First-principles data

When the Pt3Ni(11-20) surface (#166) (5.4 Å film) is calculated with HSE03, the density of states within about 0.2 eV of the Fermi level is 0.520 states/eV per atom, the spin polarisation near the Fermi level is -34.02 % and the largest spin moment on one atom is 1.440 μB.

When an In dopant on a Hg site (site 3 of 4) in MgHg4Te5 (#8) (1 in 12) is calculated with GAM (remark: doubtful: it includes the strain energy of another functional's geometry), the substitution energy is -0.32 eV.

We ran SOGGA on a Bi dopant on a Ge site (site 1 of 2) in YGe2NbO8 (#119) (1 in 6) (remark: doubtful) and found that its net spin moment of the cell is 0.108 μB and its largest spin moment on one atom is 0.016 μB.

When a Na dopant on a Ca site in Ca2PtAu (#225) (1 in 16) is calculated with DFT (r2SCAN), the lattice constant a is 7.057 Å, the mean distance from the doped site to its 8 nearest neighbours is 3.101 Å and the change in volume per atom is -0.436 %.

We ran DFT (r2SCAN) on Bi substituting for Se (site 1 of 4) in Mg3Cd3Se4Te2 (P3m1) (1 in 16) and found that its lattice constant a is 4.387 Å, its lattice constant c is 21.68 Å, its mean distance from the doped site to its 4 nearest neighbours is 2.836 Å and its change in volume per atom is 1.149 %.

We ran HISS on HfZr2Ru3 (#164) and found that its calculated band gap is 0.00 eV.

When Au4InSnSb2 (#139) is calculated with DFT-PBEsol, the formation energy is -0.09 eV/atom.

When a two-dimensional (2D) nanosheet of ε-InSe (#187) (1 layer) is calculated with HSE06@PBE, the electron affinity is 4.09 eV. Experimentally, InSe (layered, R3m) has an electron affinity of 4.45 eV (few layers).

We ran AM05 on the (110) surface of Y3Pd2Al (P4/mmm) (7.3 Å film) and found that its density of states within about 0.2 eV of the Fermi level is 0.629 states/eV per atom.

When a two-dimensional (2D) nanosheet of SbP (#160) (1 layer) is calculated with r2SCAN+D3(BJ), the calculated band gap is 2.05 eV.

We ran DFT-PBEsol on Fe3Co2Pd (#123) and found that its formation energy is 0.00 eV/atom.

We ran TPSS on CdTe (#62) and found that its calculated smallest direct gap is 1.101 eV. As measured, CdTe (F-43m) has a band gap of 1.5 eV (bulk).

We ran MACE-MPA-0 (machine-learned potential) on the (100) surface of Cu2Ru3O8 (C2/m) (14.1 Å film) and found that its surface energy is 0.32 J/m2.

When Ta2V3Co (#166) is calculated with DFT-PBEsol, the density of states within about 0.4 eV of the Fermi level is 1.080 states/eV per atom.

We ran DFT (r2SCAN) on a Sc dopant on a U site in UNi2Al3 (#65) (1 in 6) and found that its density of states within about 0.4 eV of the Fermi level is 0.592 states/eV per atom, its spin polarisation near the Fermi level is 6.98 %, its net spin moment of the cell is 2.326 μB and its largest spin moment on one atom is 2.247 μB.

We ran PET-OMat-S (machine-learned potential) on Pd2Ni3GeSi3 (#38) and found that its volume is 13.2 Å³/atom.

We ran hybrid DFT (HSE06) on a Mo dopant on a Ti site in Ti3Zn3N (#227) (1 in 12) and found that its density of states within about 0.4 eV of the Fermi level is 0.444 states/eV per atom.

When a S dopant on a F site (site 1 of 2) in Fr2KCdF6 (#87) (1 in 18) is calculated with DFT (r2SCAN) (remark: doubtful: the average over energy may be far from the value at the Fermi level itself, and can even change the other way), the density of states within about 0.4 eV of the Fermi level is 0.582 states/eV per atom.

We ran HISS on the (101) surface of Ca5PdAg4 (P4/mmm) (7.1 Å film) and found that its density of states within about 0.2 eV of the Fermi level is 0.371 states/eV per atom.

We ran hybrid DFT (HSE06) on a (10-10) slab of BaCu2Al (about 7 Å thick (on the ordered crystal's own axes), with Ag for the outermost Cu) and found that its work function is 3.10 eV.

When In substituting for Sn in SnGe11 (R3) (1 in 4) is calculated with PET-MAD-S 1.6 (machine-learned potential), the substitution energy is 0.05 eV.

We ran DFT-PBEsol on Ag2CdSiS4 (Pmn21) and found that its hole mass (harmonic mean over directions) is 0.845 m_e and its median energy of the optical transitions is 5.414 eV.

We ran DFT (r2SCAN) on Zr2Cu2GeSiP2 (#115) and found that its lattice constant a is 3.607 Å and its lattice constant c is 9.493 Å.

We ran hybrid DFT (HSE06) on the OsTe2(010) surface (#58) (6.4 Å film) and found that its calculated smallest direct gap is 0.561 eV.